Computed values

Experimentally, Ti2Se (Pnnm) has a volume of 16.46 Å³/atom (diffraction). According to mBEEF, Ti2Se [P63/mmc] has a mean atomic volume of 17.3 A^3/atom.
At the DFT (r2SCAN) level, LaCo2Al2B [P4/mmm] shows a net spin moment of 0.26 μB per atom.
At the PBEsol+DMFT level, YCo2Ge2 [I4/mmm] ((001)-plane biaxial strain: +1.5%) shows a maximum long-time d-shell magnetic moment in the paramagnetic phase of 0.260 μ_B, a maximum short-time (τ = 0) d-shell moment of 1.420 μ_B and a ratio of the quasiparticle effective mass to the band mass of 1.413.
At the DFT (r2SCAN) level, LaIn3 [I4/mmm] shows a density of 7.227 g cm⁻³, an average distance from each atom to its closest neighbor of 3.311 Å, a unit-cell edge length a of 4.683 Å, a c of 10.13 Å and a mean distance between the lanthanum site and the 12 closest atoms of 3.403 Å.
According to r²SCAN+D3(BJ), c-trizirconium tetranitride [I-43d] ((110)-plane biaxial strain: +1%, cell clamped out of plane) has a ΔE vs. the undeformed cell of 3.236 meV/atom and an average of the two in-plane principal stresses (tension taken as positive) of 4.521 GPa.
At the DFT (r2SCAN) level, Mg2ZnBe3As3H3 [R3] shows a mean atomic volume of 13.7 A^3/atom.
At the PET-OMat-S (machine-learned potential) level, BaCo2As2 [Fmmm] shows a Γ-point frequency of the computational cell's topmost phonon branch of 271.7 1/cm.
At the DFT-LDA level, Ba2Cu2HfSe5 [C2/m] shows a calculated electronic band gap of 0.00 eV.
At the DFT-LDA level, MgCaO2 [R-3m] ((0001)-plane biaxial strain: -2.4%) shows a lowest optical-branch frequency at the BZ center (negative for an imaginary mode) of 230.6 1/cm, a one-third of the trace of the high-frequency dielectric tensor of 3.674, a direction-averaged n(0) of 1.917 and a signed birefringence (n_ε − n_ω) of 0.015.
At the DFT (r2SCAN) level, LiAgTa2Se6 [R3] shows a density of 6.937 g cm⁻³, an average distance from each atom to its closest neighbor of 2.481 Å, a unit-cell edge length a of 6.666 Å, a c of 17.74 Å and an average distance from the Se site to its first coordination shell of 2.642 Å.
At the EAM (force field) level, NiCo5 [P2/m] shows a G_VRH of 64.85 GPa, an isotropic Young's modulus in the Voigt–Reuss–Hill (VRH) scheme of 173.4 GPa, an isotropic Poisson ratio (VRH) of 0.337, a speed of sound (longitudinal, polycrystalline) of 5.481 km/s, a speed of sound (shear waves, polycrystal) of 2.716 km/s and a Debye temperature from elastic constants of 406.6 K.
According to DFT (r2SCAN), Ta6C5 [C2/m] ((001)-plane biaxial strain: -1%) has a mean atomic volume of 11.8 A^3/atom.
According to r²SCAN+rVV10, LaNi2Si [Pmmn] has a formation enthalpy of -0.64 eV atom⁻¹.
At the HISS level, GaTaO4 (gallium orthotantalate) [Cmmm] shows a calculated minimum direct band gap of 4.554 eV, a hole eff. mass (directional harmonic avg.) of 1.593 m_e, a G_VRH of 119.8 GPa, an isotropic Young's modulus in the Voigt–Reuss–Hill (VRH) scheme of 307.6 GPa, an isotropic Poisson ratio (VRH) of 0.283 and a speed of sound (longitudinal, polycrystalline) of 6.984 km/s.
In the lab, unstrained InSb (zincblende, F-43m) shows a highest zone-centre phonon of 179.6 cm⁻¹ (300 K, polarized micro-Raman). According to DFT-LDA, wurtzite indium monoantimonide ([0001] axis strained by +1.5%, remaining dimensions unchanged) (remark: without LO-TO splitting) has a highest phonon wavenumber at q = 0 (without LO–TO splitting) of 180 1/cm.
According to hybrid DFT (HSE06), V2Mo3 [R-3m] has a mean atomic volume of 14.4 A^3/atom.
At the PET-OMAD-S (machine-learned potential) level, Y3GaSe2 [Immm] shows a lowest optical-branch frequency at the BZ center (negative for an imaginary mode) of 84.49 1/cm.
According to DFT-LDA, MgPb2S2Se [I4/mmm] has a hole eff. mass (directional harmonic avg.) of 0.415 m_e and a median energy of optical transitions of 3.231 eV.
According to HSEsol+SOC, InAu2Sb [Pm] (-1.5% uniaxial strain along [010]) (remark: doubtful: it relaxed to a cell whose proportions differ from the given one's by over 8%) has an average DOS within approximately ±0.2 eV of the Fermi level of 0.317 states/eV per atom, a mean carrier speed at the Fermi energy of 10.21 10⁵ m/s, a ΔE vs. the undeformed cell of 0.607 meV/atom and a uniaxial stress (tension positive) of -0.598 GPa.
According to DFT (r2SCAN), InAl3AsSb3 [Amm2] has a CBM effective mass of 0.09 m_e.
At the hybrid DFT (HSE06) level, scheelite-type BaWO4 [I41/a] (+3.6% shear strain between [110] and [001]) shows an average distance from each atom to its closest neighbor of 1.932 Å, a min. W–1NN distance of 1.775 Å and a longest W–X distance (X = first-shell neighbor) of 1.777 Å.
At the DFT (r2SCAN) level, Ag3CuIn2 [Pm] (+0.75% shear strain between [001] and [010]) (remark: without LO-TO splitting) shows a highest phonon wavenumber at q = 0 (without LO–TO splitting) of 173 1/cm.
At the GFN1-xTB (tight binding) level, CdI2-type zirconium(IV) selenide (remark: doubtful: it relaxed to a cell whose proportions differ from the given one's by over 8%) shows a mean atomic volume of 24.5 A^3/atom.
In experiments on GeSe (Pnma), the formation enthalpy is -50.3 kJ/mol (298.15 K, fluorine combustion calorimetry). At the LAK level, rock-salt germanium(II) selenide shows a formation enthalpy of -0.02 eV atom⁻¹.